PBEsol run on Mn6SSe2Te3 (Pm, no. 6) (remark: not the ground state) finished: lowest optical phonon at the zone centre (negative if imaginary) = 32.28 cm⁻¹
r2SCAN run on PbZrCaSrO6 (R3, no. 146), +1.6% uniaxial deformation along [1-100] finished: mean transverse strain = -0.529 %
HSE03 run on AlIrHfSr (F-43m, no. 216) finished: calculated smallest direct gap = 1.677 eV, hole mass (harmonic mean over directions) = 0.353 m_e
PBEsol run on Cd2SeTe (R3m, no. 160), -2% uniaxial deformation along [0001] finished: energy relative to the unstrained cell = 2.116 meV/atom, uniaxial stress, positive in tension = -1.062 GPa
HSE06 run on Ga2CdSe4 (P-42m, no. 111), fixed ZnGa2Se4 cell finished: calculated smallest direct gap = 2.179 eV; vs experimental value: unstrained Ga2CdSe4 (I-4): smallest direct gap = 2.43 eV (optical absorption)
r2SCAN run on ScCuO2 (C2/m) finished: mean lattice thermal conductivity at 300 K = 29.16 W/(m K), mean lattice thermal conductivity at 300 K with a single isotope of each element = 29.77 W/(m K)
HSE06 run on Zn5S4Te (I-4m2, no. 119) finished: calculated band gap = 2.03 eV
PBEsol+DMFT run on FeAg2Cu (P4/mmm) finished: largest lasting moment of a d shell in the paramagnet = 2.710 μB, largest instantaneous moment of a d shell = 2.821 μB
MACE-MPA-0 (machine-learned potential) run on Zr4CN3 (P2/m, no. 10) finished: shear modulus (Hill average) = 135.5 GPa, Young's modulus (Hill average) = 338.2 GPa, Poisson's ratio (Hill average) = 0.248, longitudinal speed of sound in a polycrystal = 7.613 km/s, transverse speed of sound in a polycrystal = 4.407 km/s, elastic Debye temperature = 628.1 K
LDA run on AlIr2Nb (Fm-3m, no. 225) finished: formation energy = -0.49 eV/atom
DSH+SOC run on MgPb2S2Se (P-3m1, no. 164), fixed Pb2CdS2Se cell finished: calculated smallest direct gap = 0.939 eV
HISS run on WTiSi2C4 (P3m1, no. 156) finished: volume = 11.4 Å³/atom
rev-vdW-DF2 run on RhV (Cmcm, no. 63) finished: volume = 13.5 Å³/atom; vs experimental value: RhV (P4/mmm): volume = 13.58 Å³/atom (diffraction)
r2SCAN-L run on NbPtIn (F-43m) finished: formation energy = -0.46 eV/atom
HSE06 run on AgLaCdCa (P4mm, no. 99) finished: elastic Debye temperature = 193.7 K
r2SCAN run on GaAl4 (I4/m, no. 87), fixed Al4Si cell finished: mean distance to the nearest neighbour = 2.778 Å, mean distance from the Ga site to its 12 nearest neighbours = 2.796 Å